Calculated properties

Q: What does r²SCAN50 give for powellite (CaMoO4)?
A: The calculated minimum direct band gap is 8.160 eV.
Experiment gives it a band gap of 4.5 eV (tetragonal scheelite, single crystal, optical absorption).

Q: What does LDA give for 2H-S2Sn?
A: The softest optical mode frequency at q = 0 (negative if unstable) is 202.7 cm^-1.

Q: What does r²SCAN+SOC give for La2CoNiO6 (space group R-3) (+3.6% shear strain between [11-20] and [1-100])?
A: The largest on-site spin moment is 1.430 Bohr magnetons and the highest atom-resolved orbital moment m_L in absolute value is 0.068 Bohr magnetons.

Task: estimate the PBEsol result for tetragonal Ru2VZr (space group P4/mmm, tetragonal).
Answer: magnetic moment per atom 0.1 μB/atom

Task: estimate the HSE06 result for tetragonal LuP2Ti2Zr (space group I4mm, tetragonal) (biaxially strained by -0.75% in the (001) plane).
Answer: calculated E_gap 0.0 eV

Q: What does r²SCAN+D3(BJ) give for monoclinic Cl3IPt (space group C2/m, monoclinic)?
A: The conduction-band effective mass is 0.53 m₀.

Task: estimate the LDA result for wurtzite CdSe (biaxially strained by -2% in the (10-10) plane).
Answer: softest optical mode frequency at q = 0 (negative if unstable) 29.39 cm^-1

Q: What does PBEsol give for La2LuSnN (space group P4/mmm)?
A: The softest optical mode frequency at q = 0 (negative if unstable) is 58.13 cm^-1.